Computed values

Formula	Space group	Case	experimental value	Method	Result
B2 TiOs	-	-	a = 3.077 Å (B2)	PBEsol	unit cell dimension a 3.061 Å; mass per unit volume 13.79 g/cm3; average nearest-neighbor distance ⟨d_NN⟩ 2.651 Å; average nearest-neighbor distance around Os (CN = 8) 2.651 Å
monoclinic CaGa4	No. 12	-	-	PBE	unit cell dimension a 6.221 Å; cell parameter along the b axis 6.183 Å; lattice parameter c 6.169 Å; mass per unit volume 5.112 g/cm3; average nearest-neighbor distance ⟨d_NN⟩ 2.693 Å; β angle of the conventional unit cell 119.2 degrees
Ga3PAs2	Pmm2	S substituting for As (site 3 of 3), 1 in 8	-	PBEsol	unit cell dimension a 3.939 Å; cell parameter along the b axis 11.96 Å; lattice parameter c 5.573 Å; average bond length at the dopant site (4 nearest neighbors) 2.462 Å; change in average atomic volume 0.612 %
hexagonal HfMoN2	No. 187	substitutional Zr on the Hf site (Zr_Hf), 25% Zr	-	PBEsol	unit cell dimension a 2.978 Å; lattice parameter c 5.513 Å; average bond length at the dopant site (6 nearest neighbors) 2.271 Å; change in average atomic volume 0.428 %
Pb2MgSeTe2	P3m1	-	-	PBEsol	unit cell dimension a 4.329 Å; lattice parameter c 10.73 Å
monoclinic SrCa5	No. 12	-	-	PBE	unit cell dimension a 6.846 Å; cell parameter along the b axis 11.93 Å; lattice parameter c 6.838 Å; mass per unit volume 1.808 g/cm3; average nearest-neighbor distance ⟨d_NN⟩ 3.931 Å; β angle of the conventional unit cell 108.7 degrees
orthorhombic InAs	No. 44	substitutional Zn on the In site (Zn_In), under +2.25% of biaxial strain in the (110) plane, 1 in 16	-	PBE	unit cell dimension a 4.268 Å; cell parameter along the b axis 4.463 Å; lattice parameter c 6.312 Å; average bond length at the dopant site (4 nearest neighbors) 2.542 Å; change in average atomic volume -1.111 %
MnFeCoSi	F-43m	-	a = 5.658 Å (polycrystal, 295 K, X-ray diffraction)	LDA	unit cell dimension a 5.481 Å
hexagonal In2SeS	No. 187	-	-	PBE+D3(BJ)	unit cell dimension a 3.956 Å; lattice parameter c 16.48 Å
hexagonal MoN	No. 194	substitutional O on the N site (O_N), 1 in 16	-	PBEsol	unit cell dimension a 2.831 Å; lattice parameter c 11.34 Å; average bond length at the dopant site (6 nearest neighbors) 2.211 Å; change in average atomic volume 0.320 %
rhombohedral In5P4Sb	No. 160	-	-	PBEsol	unit cell dimension a 4.242 Å; lattice parameter c 52.21 Å; mass per unit volume 5.018 g/cm3; average nearest-neighbor distance ⟨d_NN⟩ 2.568 Å; shortest interatomic distance d_min 2.529 Å
rhombohedral In5As2Sb3	No. 160	-	-	PBEsol	unit cell dimension a 4.492 Å; lattice parameter c 55.05 Å
rhombohedral NaScF4	No. 166	-	-	PBE	unit cell dimension a 3.775 Å; lattice parameter c 18.48 Å; mass per unit volume 3.145 g/cm3; average nearest-neighbor distance ⟨d_NN⟩ 2.151 Å; average nearest-neighbor distance around Na (CN = 8) 2.475 Å
Na2CrO4	Cmcm	Cd substituting for Na (4-fold site), 1 in 12	-	r2SCAN	unit cell dimension a 5.861 Å; cell parameter along the b axis 9.174 Å; lattice parameter c 7.037 Å; average bond length at the dopant site (4 nearest neighbors) 2.248 Å
orthorhombic SrCuO2	-	-	a = 3.577, b = 16.342, c = 3.918 Å (orthorhombic zigzag-chain, single crystal, Cmcm setting, on the paper's own axes), density = 5.32 g/cm³ (single crystal, X-ray density)	PBE	unit cell dimension a 3.658 Å; cell parameter along the b axis 16.24 Å; lattice parameter c 3.988 Å; mass per unit volume 5.135 g/cm3; average nearest-neighbor distance ⟨d_NN⟩ 2.055 Å; shortest interatomic distance d_min 1.908 Å
monoclinic Ti2IrNiSi2	No. 11	-	-	PBE	unit cell dimension a 6.231 Å; cell parameter along the b axis 3.757 Å; lattice parameter c 7.162 Å; mass per unit volume 7.979 g/cm3; average nearest-neighbor distance ⟨d_NN⟩ 2.433 Å; β angle of the conventional unit cell 90.40 degrees
monoclinic HfTi3O8	No. 12	-	-	PBEsol	unit cell dimension a 9.270 Å; cell parameter along the b axis 6.033 Å; lattice parameter c 4.657 Å; mass per unit volume 5.739 g/cm3; average nearest-neighbor distance ⟨d_NN⟩ 1.958 Å; β angle of the conventional unit cell 90.42 degrees
Ga4Te3S	P3m1	Pb substituting for Ga (site 1 of 4), under -2% of biaxial strain in the (0001) plane, 1 in 16	-	PBE+D3(BJ)	unit cell dimension a 3.895 Å; lattice parameter c 16.65 Å; average bond length at the dopant site (4 nearest neighbors) 2.842 Å; change in average atomic volume 0.317 %
orthorhombic RbLiTa2O6	No. 25	-	-	PBEsol	unit cell dimension a 3.990 Å; cell parameter along the b axis 7.964 Å; lattice parameter c 4.016 Å
trigonal InGaAlP3	No. 156	substitutional Cd on the In site (Cd_In), 1 in 4	-	PBE	unit cell dimension a 3.970 Å; lattice parameter c 9.907 Å; average bond length at the dopant site (4 nearest neighbors) 2.531 Å; change in average atomic volume -0.445 %
trigonal Ga5AlN6	No. 156	substitutional P on the N site (P_N) (site 2 of 6), 1 in 24	-	PBEsol	unit cell dimension a 3.197 Å; lattice parameter c 15.62 Å; average bond length at the dopant site (4 nearest neighbors) 2.177 Å; change in average atomic volume 2.751 %
rhombohedral Al4Zr2C5	No. 166	-	-	PBEsol	unit cell dimension a 3.330 Å; lattice parameter c 40.82 Å
monoclinic Ge3Si3N8	No. 6	-	-	PBE	unit cell dimension a 7.872 Å; cell parameter along the b axis 3.017 Å; lattice parameter c 7.901 Å; β angle of the conventional unit cell 119.7 degrees
Ta3Nb3C2B4	P-3m1	O substituting for C, 1 in 6	-	r2SCAN	unit cell dimension a 3.226 Å; lattice parameter c 15.81 Å; average bond length at the dopant site (6 nearest neighbors) 2.401 Å; change in average atomic volume 0.500 %